Q: What does PBEsol give for La3CdAl3Ge2 [#189] (remark: without LO-TO splitting)?
A: The highest phonon wavenumber at q = 0 (without LO–TO splitting) is 237 1/cm.

Task: estimate the PBEsol result for MgWS4 [P2/c] (-3% biaxial strain in the (100) plane) (remark: without LO-TO splitting).
Answer: highest phonon wavenumber at q = 0 (without LO–TO splitting) 454 1/cm

Task: estimate the r²SCAN result for Ag2GaAlO4 [#164] (remark: without LO-TO splitting).
Answer: highest phonon wavenumber at q = 0 (without LO–TO splitting) 743 1/cm

Task: estimate the PBEsol result for Cu2Al2S3Te [#5] (under biaxial strain of +2.25% in the (100) plane, other dimensions fixed) (remark: without LO-TO splitting).
Answer: highest phonon wavenumber at q = 0 (without LO–TO splitting) 394 1/cm

Q: What does HSE12s give for GaSc3N3As [#156] (remark: without LO-TO splitting)?
A: The highest phonon wavenumber at q = 0 (without LO–TO splitting) is 674 1/cm.

Task: estimate the PET-OMat-S+D3(BJ) (machine-learned potential) result for rocksalt GaN (under biaxial strain of -3% in the (111) plane) (remark: without LO-TO splitting).
Answer: highest phonon wavenumber at q = 0 (without LO–TO splitting) 294 1/cm
Experimentally, unstrained GaN (F-43m) has a highest zone-centre phonon of 552 cm⁻¹.

Q: What does r²SCAN give for ScO2 [#2] (+3% strain along [001], no Poisson relaxation) (remark: without LO-TO splitting)?
A: The highest phonon wavenumber at q = 0 (without LO–TO splitting) is 1071 1/cm.

Task: estimate the r2SCAN+D3(BJ) result for TiZr3SeTe7 [#6] (remark: without LO-TO splitting).
Answer: highest phonon wavenumber at q = 0 (without LO–TO splitting) 249 1/cm